As measured, HfSe2 (P-3m1) at ambient pressure has a band gap of 1.1 eV. When HfSe2 in R-3m (at 4 GPa) is calculated with HSE06+D3 (remark: doubtful: two programs disagree under rev-vdW-DF2), the theoretical VBM–CBM gap is 0.6 eV.
We ran r2SCAN+D3(BJ)-ATM on orthorhombic ordered Mg$_{0.5}$Hg$_{0.5}$S in No. 26 and found that its theoretical VBM–CBM gap is 1.7 eV.
When SiSe2 (phase not stated) is measured, the band gap is 2.4 eV. When SiSe2 in P41212 is calculated with GGA-PBEsol, the theoretical VBM–CBM gap is 0.0 eV.
We ran LDA on cubic AlH$_{6}$K$_{2}$Li (P = 4.5 GPa) and found that its theoretical VBM–CBM gap is 2.6 eV.